Calculated properties

MACE-MPA-0 (machine-learned potential) predicts that Ba2ZnMoO6 [Fm-3m] has an atomic volume of 13.9 A^3/atom.
PET-OMat-S (machine-learned potential) gives Pd3ScB [Pm-3m] an atomic volume of 15.1 A^3/atom.
r2SCAN+D3(BJ) predicts that Nb3TiSSe7 [P3m1] has an atomic volume of 21.5 A^3/atom.
DFT (PBEsol) predicts that Hf4WC5 [R3m] has an atomic volume of 14.8 A^3/atom.
r2SCAN meta-GGA gives B2 rhodium aluminide [Pm-3m] (-1.5% biaxial strain in the (001) plane) an atomic volume of 13.0 A^3/atom.
rVV10 predicts that ReSnS2Se2 [Pm] (at 4 GPa) has an atomic volume of 20.9 A^3/atom.
EAM (force field) gives face-centered cubic silver (-0.75% biaxial strain in the (111) plane) an atomic volume of 16.9 A^3/atom. Measurements on unstrained Ag (Fm-3m) find a volume of 17.06 Å³/atom (diffraction).
HSE06 hybrid DFT gives CdPb3SeTe3 [Cm] (at 4 GPa) an atomic volume of 29.3 A^3/atom.